GaAlNP (space group Pmc21, no. 26); PET-OMat-S (machine-learned potential); formation energy -0.6 eV/atom
K2TaNbO6 (space group P4mm, no. 99); GW (G0W0@PBEsol); calculated smallest direct gap 3.675 eV
Heusler FeCo2In (space group Fm-3m), at 3 GPa; GGA-PBEsol; volume 13 Å³/atom [measured: FeCo2In (Fm-3m) at ambient pressure: volume = 11.67 Å³/atom (diffraction)]
GaTe, 2D form, on the lattice of GaSe; GGA-PBE; ionization potential 4.5 eV